DFT results

tetragonal InBiO2 (P4mm)
functional: GGA-PBE
D_calc: 7.661 g/cm3
mean nearest-neighbor separation: 2.281 Å
unit cell dimension a: 3.918 Å
lattice parameter c: 5.025 Å
avg. NN distance at the In site (4 neighbors): 2.334 Å

hexagonal FePd (P63/mmc)
functional: GGA-PBEsol
magnetic moment per atom: 1.62 μB per atom
observed: Fe0.5Pd0.5 (alloy, Fm-3m): saturation moment per atom 1.604 μB

GaAs, +1% biaxial strain in the (110) plane
functional: PBE+D3
lowest zone-center optical phonon frequency (negative if imaginary): 252.1 1/cm

tetragonal Hf4Sn2SiGeO16 (P-4m2), +1.6% uniaxial strain along [110]
functional: r²SCAN
unit cell dimension a: 6.706 Å
lattice parameter c: 6.450 Å
D_calc: 7.492 g/cm3
mean nearest-neighbor separation: 1.859 Å
shortest Ge–X distance (X in the first shell): 1.757 Å
longest Ge bond length in the first coordination shell: 1.757 Å